Simulation summary

Task: estimate the rev-vdW-DF2 result for PtTe2 (#164).
Answer: density of states within about 0.2 eV of the Fermi level 0.432 states/eV per atom and mean Fermi velocity 5.668 10⁵ m/s

Task: estimate the GGA-PBE result for Fe4AuC2P (#140).
Answer: formation energy 0.43 eV per atom

Task: estimate the LDA result for Pd2In3 (P-3m1).
Answer: density of states within about 0.2 eV of the Fermi level 0.316 states/eV per atom

Q: What does r2SCAN+rVV10 give for T′-La2PdO4 (#139) (P = 8 GPa) (remark: doubtful)?
A: The density of states within about 0.2 eV of the Fermi level is 0.252 states/eV per atom.

Task: estimate the GGA-PBE result for Sc2S3 (#12).
Answer: shortest distance from S to its first shell of neighbours 2.556 Å and longest distance from S to its first shell of neighbours 2.647 Å

Q: What does GGA-PBEsol give for BaSrCr2O6 (#225) (+3% (001) biaxial strain)?
A: The density is 6.013 g/cm³, the mean distance to the nearest neighbour is 2.086 Å, the shortest distance from Ba to its first shell of neighbours is 2.725 Å, the longest distance from Ba to its first shell of neighbours is 2.797 Å and the strain normal to the (001) plane is -2.350 %.

Task: estimate the LDA result for zinc-blende AlP (F-43m).
Answer: mean electronic relative permittivity 8.406, long-wavelength refractive index (mean over directions) 2.899 and birefringence (extraordinary less ordinary index) 0.000
Measurements on AlP (F-43m) find an electronic permittivity of 7.54 and a refractive index of 3.027 (at 506 nm, at the band gap energy).

Task: estimate the LDA result for ZrHf4Nb3N8 (#160) (P = 10 GPa).
Answer: lattice constant a 3.105 Å, lattice constant c 60.76 Å, density 11.74 g/cm³, mean distance to the nearest neighbour 2.184 Å and mean distance from the Hf site to its 6 nearest neighbours 2.190 Å

Task: estimate the GW (G₀W₀@PBE) result for rutile GeO2 (P42/mnm) (+6.75% shear strain between [100] and [001]).
Answer: calculated smallest direct gap 3.026 eV
In experiments on unstrained GeO2 (rutile, P42/mnm), the band gap is 4.68 eV.

Task: estimate the GGA-PBEsol result for Ag2Ni3Sn2 (#12) (-2.4% (001) biaxial strain).
Answer: volume 16.4 Å³ per atom

Q: What does PBE+D3(BJ) give for HfSn3Se8 (#115) (P = 8 GPa)?
A: The volume is 23.0 Å³ per atom.

Q: What does r²SCAN give for Ti4IrNi3Si4 (#6)?
A: The volume is 13.4 Å³ per atom.